First-principles data

Q: What does HISS give for rhombohedral Pb3Hg2SSe4 (R3m, rhombohedral) (remark: doubtful)?
A: The harmonic mean of the directional hole effective masses is 0.623 m_e.

Task: estimate the DFT (PBEsol) result for orthorhombic MgZn2SeTe2 (Imm2, orthorhombic) ([100], [010] shear strain component = +2.25%).
Answer: calculated band gap 1.51 eV

Task: estimate the optPBE-vdW result for cubic Ni3Al (Fm-3m, cubic).
Answer: N(E) within ~0.2 eV of EF 0.745 states/eV per atom and Fermi velocity averaged over the Fermi surface 2.975 10⁵ m/s

Q: What does DFT (LDA) give for trigonal CoIr2Si6 (P-3m1, trigonal) (remark: doubtful: it includes the strain energy of another functional's geometry)?
A: The enthalpy of formation is -0.54 eV per atom.

Task: estimate the PET-OMAD-S+D3(BJ) (machine-learned potential) result for tetragonal LaVO4.
Answer: V/N 15.0 Å³ per atom
Experiment gives LaVO4 (P21/c) a volume of 13.90 Å³/atom (293 K, diffraction).

Task: estimate the DFT (r2SCAN) result for trigonal Cd3Mg3S5Te (P3m1, trigonal).
Answer: V/N 25.5 Å³ per atom

Q: What does MACE-MPA-0+D3(BJ) (machine-learned potential) give for monoclinic InAlTe3 (P21/m, monoclinic) ([010], [001] shear strain component = +1.2%) (remark: without LO-TO splitting)?
A: The highest-frequency Γ mode without LO–TO splitting is 354 cm^-1.

Task: estimate the DFT (PBEsol) result for monoclinic Li2PbGeSe3S (Cm, monoclinic).
Answer: relative permittivity εr (electronic contribution, averaged over directions) 9.265 and long-wavelength index of refraction (isotropic average) 3.044

Q: What does DFT (PBEsol) give for TiNb2Ru (F-43m) (at 9 GPa)?
A: The lowest optical phonon frequency at Γ (imaginary shown as negative) is 201.4 cm^-1.

Task: estimate the PET-MAD-S 1.6 (machine-learned potential) result for Ca2Ru4Ge2AsP (Amm2).
Answer: bulk elastic modulus 98 GPa

Q: What does DFT (r2SCAN) give for monoclinic Mg3PCl3 (Pm, monoclinic)?
A: The lattice parameter a is 6.589 angstrom, the unit-cell parameter b is 4.184 angstrom, the lattice parameter c is 6.936 angstrom, the mass per unit volume is 1.826 g/cm3, the mean nearest-neighbour (NN) spacing is 2.426 angstrom and the lattice angle β of the conventional cell is 90.87 deg.

Q: What does DFT (r2SCAN) give for monoclinic CaGaH5 (P21, monoclinic) ((001)-plane biaxial strain: +2%)?
A: The longest H–neighbour distance in the first coordination sphere is 2.587 angstrom and the lattice strain Δd/d0 of the (001) planes is -1.511 %.